DFT results

V₃As (space group Pm3̄n), fixed V₃P cell / DFT (r2SCAN) / minimum optical phonon frequency ω_min at the Γ point (imaginary modes negative): 175.8 cm⁻¹
Au3AgCu2 (space group P4/mmm) / EAM (force field) / minimum optical phonon frequency ω_min at the Γ point (imaginary modes negative): 49.32 cm⁻¹
RhZrAs (space group F4̄3m) / DFT-PBEsol / minimum optical phonon frequency ω_min at the Γ point (imaginary modes negative): 196.8 cm⁻¹ / direction-averaged optical dielectric constant: 16.77 / directionally averaged long-wavelength refractive index: 4.095 / extraordinary minus ordinary refractive index: 0.000
SrCaF₂ (space group R3̄m) / DFT-PBEsol / minimum optical phonon frequency ω_min at the Γ point (imaginary modes negative): 88.20 cm⁻¹
Zn₂Ba₂O₂SeTe (space group P3m1) / DFT-PBEsol / minimum optical phonon frequency ω_min at the Γ point (imaginary modes negative): 41.92 cm⁻¹
Tl2PdHgCl6 (space group C2/m), +4.5% shear strain between [001] and [010] / DFT (r2SCAN) / minimum optical phonon frequency ω_min at the Γ point (imaginary modes negative): 26.72 cm⁻¹ / direction-averaged optical dielectric constant: 4.029 / directionally averaged long-wavelength refractive index: 2.007
scheelite ZrGeO₄ / DFT-PBEsol / minimum optical phonon frequency ω_min at the Γ point (imaginary modes negative): 159.3 cm⁻¹ / lattice thermal conductivity at room temperature, averaged over x, y and z: 11.40 W/m-K / lattice thermal conductivity κ_⊥ (normal to c) at room temperature: 12.93 W/m-K / phonon thermal conductivity along the c-axis at room temperature: 8.343 W/m-K / orientation-averaged phonon thermal conductivity at room temperature for isotopically pure material: 11.62 W/m-K
AlAu₄Ti (space group Cmmm) / EAM (force field) / minimum optical phonon frequency ω_min at the Γ point (imaginary modes negative): -29.13 cm⁻¹
Ni2C (space group Pnnm) / hybrid DFT (HSE06) / minimum optical phonon frequency ω_min at the Γ point (imaginary modes negative): 103.1 cm⁻¹
Ga₄InAs₅ (space group I4̄) / GFN1-xTB (tight binding) / minimum optical phonon frequency ω_min at the Γ point (imaginary modes negative): 62.30 cm⁻¹
Hf₄O₂AsTe (space group P6̄m2) / DFT-PBEsol / minimum optical phonon frequency ω_min at the Γ point (imaginary modes negative): 59.04 cm⁻¹
IrTi₃Zr₂ (space group R3̄m) / HISS / minimum optical phonon frequency ω_min at the Γ point (imaginary modes negative): 105.6 cm⁻¹
chalcopyrite GaAgS₂ / r²SCAN+D3(BJ) / minimum optical phonon frequency ω_min at the Γ point (imaginary modes negative): 31.43 cm⁻¹ / direction-averaged optical dielectric constant: 6.253 / directionally averaged long-wavelength refractive index: 2.501 [measured: electronic permittivity = 5.7 (optical reflectivity), refractive index = 2.4 (chalcopyrite)]
AuAsSe (space group Cm), on the lattice of AuAsTe / HSE06+D3(BJ) / minimum optical phonon frequency ω_min at the Γ point (imaginary modes negative): 62.69 cm⁻¹
ZnMg₂Te₃ (space group Cc) / PET-OMat-S (machine-learned potential) / minimum optical phonon frequency ω_min at the Γ point (imaginary modes negative): 38.72 cm⁻¹
In₂CdZr (space group P4/mmm) / DFT-PBEsol / minimum optical phonon frequency ω_min at the Γ point (imaginary modes negative): 106.1 cm⁻¹